Fe₂Pt₃Ni₃ (space group Pmmm)
functional: rev-vdW-DF2
magnetization M: 1.16 μB/atom

orthorhombic TiNiSi (space group Pnma), -1.5% biaxial strain in the (001) plane
functional: AM05
calculated band gap: 0.00 eV

Sn3GeSSe7, sheet, +1% biaxial strain in its plane
functional: DFT-PBE
remark: doubtful
E_vac − E_CBM: 5.53 eV

CaYAl8 (space group Cmmm), -1.2% uniaxial strain along [010]
functional: DFT-PBE
calculated band gap: 0.00 eV

ScAl3O6 (space group P-3m1)
functional: HSEsol
calculated direct band gap: 5.962 eV

AuCuSnBi (space group P3m1), (112̄0) biaxial strain, ε = -1%
functional: DFT-PBE
strain component in the direction normal to (112̄0): 1.261 %

Pd₁₂ZnAl₃ (space group P4/mmm)
functional: PET-OMat-S (machine-learned potential)
arithmetic mean of the Voigt and Reuss shear moduli: 37.25 GPa
Hill Young's modulus E_H: 103.5 GPa
stiffness matrix element C11: 171.6 GPa
stiffness matrix element C12: 147.3 GPa
stiffness matrix element C13: 146.4 GPa
stiffness matrix element C33: 174.5 GPa

Ca2AlTaO6 (space group I4/m), at 12 GPa
functional: DFT (LDA)
V/N: 10.2 Å3/atom

Pt₃NiSi₄ (space group Pm)
functional: SevenNet-0 (machine-learned potential)
V/N: 14.6 Å3/atom

GaAl₅P₃As₃ (space group P3m1), (0001) biaxial strain, ε = -1%
functional: DFT-PBEsol
calculated direct band gap: 1.590 eV

α-sodium trioxovanadate(V) (space group C2/c)
functional: PBE+U
magnetization M: 0.00 μB/atom

2H-tungsten diselenide, (0001) biaxial strain, ε = -2.4%
functional: r2SCAN+D3(BJ)-ATM
remark: without LO-TO splitting
highest phonon wavenumber at q = 0 (without LO–TO splitting): 317 cm⁻¹
experimental value: unstrained WSe2 (P63/mmc): highest zone-centre phonon 310 cm⁻¹ (resonant Raman scattering)

Mo₂Ru₅Co (space group Amm2)
functional: LAK
average DOS within approximately ±0.2 eV of the Fermi level: 0.777 states/eV per atom

SnGeO₄ (space group Pmn2₁)
functional: rigid-ion Morse (force field)
V/N: 10.6 Å3/atom

magnesium antimonide (Mg₃Sb₂) (space group P3̄m1)
functional: PBE+D3
remark: without LO-TO splitting
highest phonon wavenumber at q = 0 (without LO–TO splitting): 252 cm⁻¹

CdMg3S2Se2 (space group Cmm2), -0.75% biaxial strain in the (001) plane
functional: HSE06@PBE
calculated band gap: 3.12 eV

Nb2WTiO8 (space group Pm)
functional: DFT-HSE06
calculated band gap: 0.00 eV

Ti₆CN₅ (space group C2/m), (001) biaxial strain, ε = -3%
functional: DFT-PBE
longest N bond length in the first coordination shell: 2.172 angstrom
strain component in the direction normal to (001): 1.824 %

rhodium monotelluride (RhTe) (space group P6₃/mmc)
functional: DFT-PBE
remark: doubtful
Fermi-surface average of v_F: 5.052 10⁵ m/s

Li₂Be₂AsSb (space group P6̄m2)
functional: DFT-PBEsol
lowest optical phonon frequency at Γ (imaginary shown as negative): -121.6 cm⁻¹
average ε_∞: 13.93
long-wavelength refractive index n_∞ averaged over polarisation directions: 3.732

ScLuTi₂O₆ (space group P3̄m1), (101̄0) biaxial strain, ε = +1.6%
functional: DFT-PBE
magnetization M: 0.11 μB/atom

Ga2AlAs3 (space group Cm)
functional: GFN1-xTB (tight binding)
energy relative to the Cm ordering with 44% unlike pairs: 4.869 meV per atom

CdFeTe₂ (space group P4̄m2), (001) biaxial strain, ε = +1%
functional: DFT-PBE
magnetization M: 0.00 μB/atom

InGa2AlO6 (space group R3)
functional: DFT-PBEsol
calculated direct band gap: 2.463 eV